Computed values

MoSbO5 (P1, triclinic) was studied in r2SCAN+rVV10, where its E_f equals -1.83 eV/atom.
YMo4N5 (Pmma, orthorhombic) was studied in r2SCAN+rVV10, where its E_f equals -0.91 eV/atom.
Fe2GaC (P63/mmc, hexagonal) was studied in r²SCAN, where its E_f equals 0.11 eV/atom.
Within r²SCAN, CaCu4O3 (I4/mmm, tetragonal) is found to have an E_f of -0.94 eV/atom.
Within r²SCAN, WMnCo2 (P3m1) is found to have an E_f of 0.09 eV/atom.
Co2Pd16Ge9 (Amm2) was studied in r²SCAN, where its E_f equals -0.43 eV/atom.
Within r2SCAN+rVV10, GeTe (R-3m, rhombohedral) is found to have an E_f of -0.07 eV/atom. Experiment gives GeTe (R3m) a formation enthalpy of -49.5 kJ/mol (powder, 298 K).
Within r2SCAN+rVV10, FeScGeSe5 (P-1, triclinic) is found to have an E_f of -0.79 eV/atom.
Co3MoN4 (R3m, rhombohedral) was studied in r²SCAN, where its E_f equals -0.04 eV/atom.
Within r2SCAN+rVV10, LaTiSbS6 (P-1, triclinic) is found to have an E_f of -1.24 eV/atom.
Within r2SCAN+rVV10, PdGa2S4 (Pnnm, orthorhombic) (NSP calculation) is found to have an E_f of -0.69 eV/atom.
Within r2SCAN+rVV10, AgZn2FeTe4 (I-42m) is found to have an E_f of -0.25 eV/atom.
Zr4W4Re5 (C2/m, monoclinic) was studied in r²SCAN, where its E_f equals -0.26 eV/atom.
Bi2O3 (P3221, trigonal) was studied in r²SCAN, where its E_f equals -1.18 eV/atom. In experiments on Bi2O3 (P21/c), the formation enthalpy is -564 kJ/mol.
Within r²SCAN, InW4O12 (Im-3m, cubic) (NSP calculation) is found to have an E_f of -2.13 eV/atom.
VO2 (Pca21) was studied in HSE06, where its E_f equals -2.57 eV/atom. In the lab, V2O4 (P21/c) shows a formation enthalpy of -342 kcal/mol (298 K).
Na5Cd4ReO10 (C2/m, monoclinic) was studied in r2SCAN+rVV10, where its E_f equals -1.63 eV/atom.
Mn3TiO6 (P31m, trigonal) was studied in r2SCAN+U, where its E_f equals -2.34 eV/atom.
FeGa2Sn (P42/mnm, tetragonal) was studied in r²SCAN, where its E_f equals 0.13 eV/atom.
Within PBEsol, Bi3RhZrIr3O14 (R-3m, rhombohedral) is found to have an E_f of -1.35 eV/atom.
Within r²SCAN, ZrMo2O6 (P21/c, monoclinic) is found to have an E_f of -2.63 eV/atom.
Within r²SCAN, ScGa5As (P1, triclinic) is found to have an E_f of -0.33 eV/atom.
Cr7Ge (P21/m, monoclinic) was studied in r²SCAN, where its E_f equals 0.02 eV/atom.
Within r²SCAN, Bi2CuO6 (P21/c, monoclinic) is found to have an E_f of -0.83 eV/atom.